[DFT (r2SCAN)] tetragonal Fe2S6Te (space group P42/mnm, tetragonal), at 10 GPa: lattice constant a = 5.298 Å, c = 10.79 Å, density = 4.733 g/cm3, mean nearest-neighbour distance = 2.244 Å, min. S–1NN distance = 2.211 Å, maximum distance from S to its first-shell neighbors = 2.529 Å
[DFT (r2SCAN)] tetragonal LaPd6Zr (space group P4/mmm, tetragonal): lattice constant a = 4.097 Å, c = 8.226 Å, density = 10.45 g/cm3, mean nearest-neighbour distance = 2.831 Å, min. Zr–1NN distance = 2.809 Å, maximum distance from Zr to its first-shell neighbors = 2.897 Å
[hybrid DFT (HSE06)] rhombohedral B2Ga2P3Sb (space group R3m, rhombohedral): lattice constant a = 3.657 Å, c = 36.23 Å, density = 4.461 g/cm3, mean nearest-neighbour distance = 2.116 Å, min. Ga–1NN distance = 2.290 Å, maximum distance from Ga to its first-shell neighbors = 2.344 Å
[DFT (r2SCAN)] LiIn5S4Se4 (space group P-42m), -1% uniaxial strain along [110]: lattice constant a = 5.667 Å, c = 11.68 Å, density = 4.538 g/cm3, mean nearest-neighbour distance = 2.499 Å, min. Li–1NN distance = 2.443 Å, maximum distance from Li to its first-shell neighbors = 2.445 Å
[r2SCAN+rVV10] orthorhombic Mo3Te8V (space group Imm2, orthorhombic): lattice constant a = 3.556 Å, unit-cell parameter b = 28.05 Å, c = 6.167 Å, density = 7.339 g/cm3, mean nearest-neighbour distance = 2.705 Å
[hybrid DFT (HSE06)] rhombohedral Al2AsP (space group R3m, rhombohedral), -0.8% biaxial strain in the (10-10) plane: lattice constant a = 6.792 Å, unit-cell parameter b = 3.947 Å, c = 6.769 Å, density = 3.102 g/cm3, mean nearest-neighbour distance = 2.381 Å, min. Al–1NN distance = 2.358 Å
[r2SCAN+rVV10] trigonal MoSe2Te4Ti2 (space group P3m1, trigonal): lattice constant a = 3.586 Å, c = 20.86 Å, density = 6.147 g/cm3, mean nearest-neighbour distance = 2.693 Å
[rVV10] C2H9N4O4P (space group Cc): lattice constant a = 6.641 Å, unit-cell parameter b = 6.699 Å, c = 16.38 Å, density = 1.688 g/cm3, mean nearest-neighbour distance = 1.153 Å, conventional-cell β = 96.37 °; vs experimental value: a = 6.699, b = 6.842, c = 16.354 Å (single crystal, 293 K, single-crystal X-ray diffraction, on the paper's own axes)